First-principles data

- monoclinic Th4Ce3O14 [C2/m]: HSE06 theoretical band gap 3.4 eV
- trigonal Cu2BaGeS4 [P3_121]: HSE06 theoretical band gap 2.4 eV [measured: band gap 2.49 eV (UV-vis diffuse reflectance)]
- cubic vanadium(II) oxide, spin polarisation off: r2SCAN theoretical band gap 0.0 eV
- tellurobismuthite (dibismuth tritelluride): r2SCAN (remark: without spin-orbit coupling) theoretical band gap 0.9 eV [measured: band gap 0.13 eV (rhombohedral tetradymite, earlier experiments)]